First-principles data

At the DFT-r2SCAN level, ordered Zr0.75Ti0.25O2 (I-42m) shows a highest mode slope of 2.2 cm-1/GPa, a highest mode Gruneisen parameter of 0.59, a least Gruneisen parameter of modes from 50 cm-1 of -1.0 and a bulk modulus of 198 GPa. At the DFT-r2SCAN level, MnSb2S4 (Pnma) shows a highest mode slope of 0.2 cm-1/GPa, a highest mode Gruneisen parameter of 0.02, a least Gruneisen parameter of modes from 50 cm-1 of -0.29 and a bulk modulus of 27 GPa. According to r2SCAN+rVV10, AgZn2InTe4 (I-42m) has a highest mode slope of 5.6 cm-1/GPa, a highest mode Gruneisen parameter of 1.50, a least Gruneisen parameter of modes from 50 cm-1 of -0.8 and a bulk modulus of 49 GPa. According to DFT-r2SCAN, Sr3Ge2O7 (I4/mmm) has a highest mode slope of 6.2 cm-1/GPa, a highest mode Gruneisen parameter of 1.39, a least Gruneisen parameter of modes from 50 cm-1 of 0.73 and a bulk modulus of 152 GPa. At the DFT-r2SCAN level, chalcocyanite (CuSO4) shows a highest mode slope of -1.1 cm-1/GPa, a highest mode Gruneisen parameter of -0.06, a least Gruneisen parameter of modes from 50 cm-1 of -0.1 and a bulk modulus of 66 GPa. According to r2SCAN+U, CsBa2Cr2F11 (I4/mmm) has a highest mode slope of 19.1 cm-1/GPa, a highest mode Gruneisen parameter of 1.27, a least Gruneisen parameter of modes from 50 cm-1 of 0.22 and a bulk modulus of 41 GPa. According to DFT-r2SCAN, EuPdP (P63/mmc) has a highest mode slope of 5.7 cm-1/GPa, a highest mode Gruneisen parameter of 1.57, a least Gruneisen parameter of modes from 50 cm-1 of -0.2 and a bulk modulus of 85 GPa. At the DFT-r2SCAN level, LiErGe (P-62m) shows a highest mode slope of 9.5 cm-1/GPa, a highest mode Gruneisen parameter of 1.54, a least Gruneisen parameter of modes from 50 cm-1 of 0.9 and a bulk modulus of 66 GPa. At the DFT-r2SCAN level, orthorhombic TiPd martensite shows a highest mode slope of 3.7 cm-1/GPa, a highest mode Gruneisen parameter of 2.67, a least Gruneisen parameter of modes from 50 cm-1 of 1.2 and a bulk modulus of 162 GPa. According to r2SCAN+rVV10, alpha-Cs2CdI4 has a highest mode slope of 11.0 cm-1/GPa, a highest mode Gruneisen parameter of 0.70, a least Gruneisen parameter of modes from 50 cm-1 of 0.5 and a bulk modulus of 10 GPa. At the r2SCAN+U level, VMoF6 (R-3) shows a highest mode slope of -0.7 cm-1/GPa, a highest mode Gruneisen parameter of -0.03, a least Gruneisen parameter of modes from 50 cm-1 of -0.15 and a bulk modulus of 27 GPa. At the r2SCAN+rVV10 level, kesterite-type Cu2ZnGeTe4 shows a highest mode slope of 5.0 cm-1/GPa, a highest mode Gruneisen parameter of 1.30, a least Gruneisen parameter of modes from 50 cm-1 of -1.6 and a bulk modulus of 57 GPa. At the r2SCAN+rVV10 level, BiGeTe3 (P-31m) shows a highest mode slope of 2.4 cm-1/GPa, a highest mode Gruneisen parameter of 0.17, a least Gruneisen parameter of modes from 50 cm-1 of -0.3 and a bulk modulus of 21 GPa. According to r2SCAN+U, Bi2Fe4O9 (Pbam) has a highest mode slope of 5.4 cm-1/GPa, a highest mode Gruneisen parameter of 0.57, a least Gruneisen parameter of modes from 50 cm-1 of -2.6 and a bulk modulus of 87 GPa. As measured, Bi2Fe4O9 (Pbam) has a bulk modulus of 74 GPa (X-ray diffraction in a diamond anvil cell). According to DFT-r2SCAN, CuCd2InS4 (I-42m) has a highest mode slope of 5.7 cm-1/GPa, a highest mode Gruneisen parameter of 1.24, a least Gruneisen parameter of modes from 50 cm-1 of -1.5 and a bulk modulus of 66 GPa. According to r2SCAN+rVV10, CdI2-type SnSe2 has a highest mode slope of 1.1 cm-1/GPa, a highest mode Gruneisen parameter of 0.11, a least Gruneisen parameter of modes from 50 cm-1 of 0.11 and a bulk modulus of 25 GPa. At the DFT-r2SCAN level, RhTaO4 (I41md) shows a highest mode slope of 4.4 cm-1/GPa, a highest mode Gruneisen parameter of 1.31, a least Gruneisen parameter of modes from 50 cm-1 of -8.1 and a bulk modulus of 250 GPa. At the DFT-r2SCAN level, Sc5GeTe4 (I4/m) shows a highest mode slope of 3.5 cm-1/GPa, a highest mode Gruneisen parameter of 0.88, a least Gruneisen parameter of modes from 50 cm-1 of -0.4 and a bulk modulus of 65 GPa. According to DFT-r2SCAN, CaCo2P2 (I4/mmm) has a highest mode slope of 3.9 cm-1/GPa, a highest mode Gruneisen parameter of 0.99, a least Gruneisen parameter of modes from 50 cm-1 of 0.99 and a bulk modulus of 95 GPa. At the r2SCAN+rVV10 level, ordered Mg0.5Zn0.5Se (I-42d) shows a highest mode slope of 7.0 cm-1/GPa, a highest mode Gruneisen parameter of 1.38, a least Gruneisen parameter of modes from 50 cm-1 of -1.6 and a bulk modulus of 59 GPa. At the r2SCAN+rVV10 level, SnBrCl (Pnma) shows a highest mode slope of -2.9 cm-1/GPa, a highest mode Gruneisen parameter of -0.22, a least Gruneisen parameter of modes from 50 cm-1 of -0.63 and a bulk modulus of 17 GPa. According to DFT-r2SCAN, La2SiO4Te (Pbcm) has a highest mode slope of 5.2 cm-1/GPa, a highest mode Gruneisen parameter of 0.60, a least Gruneisen parameter of modes from 50 cm-1 of -0.1 and a bulk modulus of 108 GPa. At the DFT-r2SCAN level, LiBC (P63/mmc) shows a highest mode slope of 6.2 cm-1/GPa, a highest mode Gruneisen parameter of 0.67, a least Gruneisen parameter of modes from 50 cm-1 of 0.14 and a bulk modulus of 129 GPa. At the DFT-r2SCAN level, AgInW2O8 (P2/c) shows a highest mode slope of 1.3 cm-1/GPa, a highest mode Gruneisen parameter of 0.16, a least Gruneisen parameter of modes from 50 cm-1 of -0.1 and a bulk modulus of 110 GPa. At the DFT-r2SCAN level, HfV2O7 (Pa-3) shows a highest mode slope of 9.2 cm-1/GPa, a highest mode Gruneisen parameter of 0.69 and a bulk modulus of 79 GPa. According to DFT-r2SCAN, BaMn2P2 (I4/mmm) has a highest mode slope of 6.1 cm-1/GPa, a highest mode Gruneisen parameter of 1.07, a least Gruneisen parameter of modes from 50 cm-1 of 0.6 and a bulk modulus of 55 GPa. At the DFT-r2SCAN level, Ta2S3 (P6322) shows a highest mode slope of 4.3 cm-1/GPa, a highest mode Gruneisen parameter of 1.20, a least Gruneisen parameter of modes from 50 cm-1 of 0.33 and a bulk modulus of 116 GPa. According to DFT-r2SCAN, cubic ZrW2O8 (P213) has a highest mode slope of 6.4 cm-1/GPa, a highest mode Gruneisen parameter of 0.62, a least Gruneisen parameter of modes from 50 cm-1 of -8.5 and a bulk modulus of 100 GPa. Experimentally, it has a bulk modulus of 75.5 GPa (alpha, cubic, single crystal, 300 K, pulse-echo ultrasound). At the DFT-r2SCAN level, NiB (Pnma) shows a highest mode slope of 3.1 cm-1/GPa, a highest mode Gruneisen parameter of 1.08, a least Gruneisen parameter of modes from 50 cm-1 of 1.08 and a bulk modulus of 273 GPa. At the DFT-r2SCAN level, Ba2La(CO3)3F (P21/m) shows a highest mode slope of 6.4 cm-1/GPa, a highest mode Gruneisen parameter of 0.30, a least Gruneisen parameter of modes from 50 cm-1 of -0.04 and a bulk modulus of 70 GPa. According to DFT-r2SCAN, α-AgSbS2 (C2/c) has a highest mode slope of -0.9 cm-1/GPa, a highest mode Gruneisen parameter of -0.07, a least Gruneisen parameter of modes from 50 cm-1 of -0.36 and a bulk modulus of 23 GPa. At the DFT-r2SCAN level, Ni3PdSi4 (P21/m) shows a highest mode slope of 3.5 cm-1/GPa, a highest mode Gruneisen parameter of 1.47, a least Gruneisen parameter of modes from 50 cm-1 of 1.2 and a bulk modulus of 176 GPa.